Computed values

1. Sr2Li2CuAgO4 in #5: DFT-r2SCAN volume per atom 14.5 Å³/atom
2. ZrTeS4 in #10: r2SCAN+D3(BJ) volume per atom 23.8 Å³/atom
3. Fe3Co3Pt2Ni2 in #99: SevenNet-l3i5 (machine-learned potential) volume per atom 12.3 Å³/atom
4. Nb5Cu in #123: DFT-r2SCAN volume per atom 17.0 Å³/atom
5. Co4Al3Si in #146: DFT-PBEsol volume per atom 11.4 Å³/atom
6. CoSn2 (cobalt distannide) in #140: MACE-MPA-0 (machine-learned potential) volume per atom 18.6 Å³/atom [lab value: volume 18.42 Å³/atom (diffraction)]
7. BiSb7S12 in Pm: r2SCAN+D3(BJ) volume per atom 24.5 Å³/atom
8. Al4BN4P in #8: PET-OMat-S (machine-learned potential) volume per atom 10.9 Å³/atom
9. ScGeSbTe4 in #8: r2SCAN+rVV10 volume per atom 29.9 Å³/atom
10. Nb4Au in #12: PET-OMat-S (machine-learned potential) volume per atom 18.1 Å³/atom
11. Bi4S3 in C2/m: rev-vdW-DF2 volume per atom 28.3 Å³/atom [lab value: Bi4S3 (R-3m): volume 27.83 Å³/atom (diffraction)]
12. La2GdAl3F18 in Immm: DFT-PBEsol volume per atom 17.1 Å³/atom
13. CoNiCu2 in #156: EAM (force field) volume per atom 11.4 Å³/atom
14. InAl2P2As in #119: DFT-PBEsol volume per atom 22.8 Å³/atom
15. LaCu2P2 in #139: r2SCAN+SOC volume per atom 17.1 Å³/atom
16. VW7Mo4Pd4 in #107: DFT-r2SCAN volume per atom 15.4 Å³/atom
17. LiCd2GaSe2S2 in #42: MACE-MPA-0 (machine-learned potential) volume per atom 25.2 Å³/atom
18. SbSe in #8: rev-vdW-DF2 volume per atom 28.9 Å³/atom
19. Au3Sn2 in #43: DFT-r2SCAN volume per atom 21.2 Å³/atom
20. BaCa4Te2Se3 in #8: DFT-PBEsol volume per atom 29.6 Å³/atom
21. Ti4Al in Imma: MACE-MPA-0 (machine-learned potential) volume per atom 16.5 Å³/atom
22. Ag4Si in #114: PET-OMat-S (machine-learned potential) volume per atom 17.8 Å³/atom
23. Pd2CuSn4 in R-3m: DFT-PBEsol volume per atom 20.4 Å³/atom
24. Hf2TiS2Se4 in #2: r2SCAN+D3(BJ) volume per atom 23.2 Å³/atom
25. HfNiP in Pnma: SevenNet-0 (machine-learned potential) volume per atom 13.9 Å³/atom
26. Hf4ZrC2N3 in I4mm: DFT-r2SCAN volume per atom 12.1 Å³/atom
27. Ru4Co3Ir5 in C2: DFT-r2SCAN volume per atom 13.2 Å³/atom
28. Co2Se3 in R-3c: SevenNet-0 (machine-learned potential) volume per atom 16.6 Å³/atom
29. Tl2CdTiO4 in #82: DFT-PBEsol volume per atom 18.1 Å³/atom
30. Al2Ga2N3P in #6: DFT-r2SCAN volume per atom 12.9 Å³/atom
31. ordered CaAl1.5Ga2.5 in #21: DFT-r2SCAN volume per atom 19.7 Å³/atom
32. Cu12Al3Ag in #12: PET-OMAD-S (machine-learned potential) (remark: doubtful) volume per atom 12.2 Å³/atom